{"formula": "orthorhombic CaZrO3", "xc": "r2SCAN", "static relative permittivity ε_s entering the polaron model": 37.5, "average energy of the polar LO modes [meV]": 74}
{"formula": "SrTeO4", "sg": "Pbcn", "xc": "the study of doping limits (r2SCAN+rVV10, against HSE06's band edges)", "n-type dopability limit below the conduction-band minimum (CBM) [eV]": 0.02, "p-type Fermi level limit above E_v [eV]": 1.18}
{"formula": "Rh6Pd5", "sg": "P-1", "case": "face: (1 0 -1)", "xc": "a learned potential, on slabs that it relaxed and DFT didn't", "weighted surface energy ⟨γ⟩ from the Wulff construction (slabs optimised with an ML potential, not with DFT) [J/m2]": 2.44, "percentage area of the dominant form in the equilibrium habit, from slabs optimised with a machine-learned interatomic potential and not DFT [%]": 16, "Wulff shape flatness (MLIP-relaxed slabs, no DFT relaxation)": 1.01, "Wulff shape elongation (MLIP-relaxed slabs, no DFT relaxation)": 1.005, "sphericity of the equilibrium crystal shape from slabs relaxed with a machine-learning potential rather than DFT": 0.94, "A_{10−1}/A_total in the Wulff construction (slabs relaxed by MLIP, not by DFT) [%]": 2}
{"formula": "AgZn2AlS4", "sg": "I-42m", "xc": "r2SCAN+rVV10", "net magnetic moment μ [μB per atom]": 0.0}
{"formula": "ordered In0.5Al0.5N", "sg": "Pna21", "xc": "r2SCAN", "formation energy [eV atom⁻¹]": -0.9}
{"formula": "Cd2Ta2O7", "sg": "C2/m", "xc": "r2SCAN", "modulus of rigidity (G) [GPa]": 28, "tensile modulus [GPa]": 77}
{"formula": "Hf3Ir", "sg": "I-42m", "case": "interstitial B (B_i)", "xc": "r2SCAN", "interstitial boron binding energy [eV]": 0.05, "effective volume of one added boron atom [Å^3]": 10.9, "change in total cell magnetisation on addition of one boron atom [Bohr magnetons]": -1.13}
{"formula": "ordered CdSnSb0.5P1.5", "sg": "C2", "xc": "r2SCAN+rVV10", "modulus of rigidity (G) [GPa]": 27, "tensile modulus [GPa]": 71}
{"formula": "Sc8C3N", "sg": "R-3m", "case": "(0001) surface", "xc": "r2SCAN+rVV10", "work function Φ [eV]": 4.4}
{"formula": "Ag2CdSnSe2S2", "sg": "C2", "case": "interstitial Al (Al_i)", "xc": "r2SCAN+rVV10, against HSE06's band edges", "donor transition level below the conduction band minimum [eV]": 0.05, "acceptor CTL w.r.t. VBM [eV]": 0.97, "trap depth of the deepest defect level, relative to the nearest band edge [eV]": 0.47}
{"formula": "ScTi2N2", "sg": "C2/m", "xc": "r2SCAN", "net magnetic moment μ [μB per atom]": 0.0}
{"formula": "Mo3Al2C", "sg": "P4132", "case": "(110) surface", "xc": "r2SCAN", "E_ads(H) from r2SCAN [eV]": -0.91, "*OH adsorption energy ΔE from r2SCAN [eV]": -1.644, "r2SCAN adsorption energy of H relative to that of OH [eV]": 0.74}
{"formula": "Rh2AuSn4", "sg": "R-3m", "xc": "r2SCAN", "formation energy [eV atom⁻¹]": -0.4}
{"formula": "L12 Fe3Ge", "xc": "r2SCAN", "largest local moment [Bohr magnetons]": 2.73, "μ_0M_s [T]": 1.85, "magnitude of the spin polarization at the Fermi level [%]": 19, "E(lowest non-FM order) − E(FM) [meV per magnetic atom]": 157, "experimental value": "ordered moment = 2.2 μB (for Fe, by magnetisation measurements), saturation moment per atom = 1.65 μB (cubic)"}
{"formula": "PtSi7O16", "sg": "C2", "xc": "r2SCAN", "formation energy [eV atom⁻¹]": -2.6}
{"formula": "La4GeAsTe2", "sg": "P2/m", "xc": "r2SCAN+rVV10", "V/N [Å3/atom]": 32}
{"formula": "AgHg2InS4", "sg": "I-4", "xc": "r2SCAN+rVV10", "modulus of rigidity (G) [GPa]": 13, "tensile modulus [GPa]": 38}
{"formula": "CrWO4", "sg": "Cmmm", "xc": "r2SCAN", "D_calc [g/cc]": 7.92, "formation energy ΔE_cp relative to the most competing phases [meV atom⁻¹]": 42, "cohesive energy (E_coh) [eV atom⁻¹]": 6.11}
{"formula": "InAsO3", "sg": "R3m", "case": "(21-31) surface", "xc": "r2SCAN", "surface energy per unit area [J/m2]": 0.9}
{"formula": "SrRu2O6", "sg": "P-31m", "xc": "r2SCAN", "D_calc [g/cc]": 5.17, "formation energy ΔE_cp relative to the most competing phases [meV atom⁻¹]": -46, "cohesive energy (E_coh) [eV atom⁻¹]": 5.16}
{"formula": "Laves phase Ti2Ni3Si", "xc": "PBEsol", "B_0 [GPa]": 202}
{"formula": "Co4Pd5", "sg": "I4/mmm", "xc": "r2SCAN", "formation energy [eV atom⁻¹]": 0.0}
{"formula": "Zr4InN2", "sg": "Cmcm", "case": "interstitial H (H_i)", "xc": "r2SCAN", "interstitial hydrogen binding energy [eV]": 0.72, "effective volume of one added hydrogen atom [Å^3]": 1.2, "change in total cell magnetisation on addition of one hydrogen atom [Bohr magnetons]": 0.00}
{"formula": "Nb2WSe2S4", "sg": "Cm", "xc": "r2SCAN+D4", "E_exf per unit area [meV Å⁻²]": 20.6, "exfoliation energy per unit area without the van der Waals term [meV Å⁻²]": 5.61}
{"formula": "NdRh2P", "sg": "Cmcm", "case": "(010) surface", "xc": "RPA, on RPBE's structures", "E_ads^RPA(CO) [eV]": -1.20}
{"formula": "Pb7Ni8SnI8O48", "sg": "C2", "xc": "HSE06", "remark": "the magnetic order is undecided", "largest local moment [Bohr magnetons]": 1.71, "μ_0M_s [T]": 0.00, "E(lowest non-FM order) − E(FM) [meV per magnetic atom]": -1}
{"formula": "Mn24SnSi7O32F16", "sg": "Cm", "case": "carriers: electrons", "xc": "HSE06 with spin-orbit coupling where it matters, over all directions", "remark": "without spin-orbit coupling", "average electron effective mass [mₑ]": 0.66}
{"formula": "LiCeZnAs2", "sg": "P3m1", "xc": "r2SCAN+rVV10", "formation energy [eV atom⁻¹]": -1.0}
{"formula": "SnTaNbO6", "sg": "Cc", "xc": "r2SCAN", "V/N [Å3/atom]": 13}
{"formula": "Pr12Ni6Ge", "sg": "Im-3", "xc": "r2SCAN", "remark": "4f moments left out", "net magnetic moment μ [μB per atom]": 0.0}
{"formula": "B3 MgS", "case": "Li-on-Mg substitution (Li_Mg)", "xc": "the study of a defect (r2SCAN, along one configuration coordinate)", "Huang-Rhys factor of the defect": 27.2, "room-temperature linewidth of the acceptor emission band [eV]": 0.533}
{"formula": "ZnV2O6", "sg": "C2/m", "xc": "a search for surface states (r2SCAN)", "remark": "may differ on a face or cut of like energy", "theoretical extent of unoccupied surface states into the band gap [eV]": 0.08, "theoretical energy by which filled surface states extend into the bandgap [eV]": 0.00, "theoretical part of the energy gap E_g taken up by surface states [eV]": 0.08}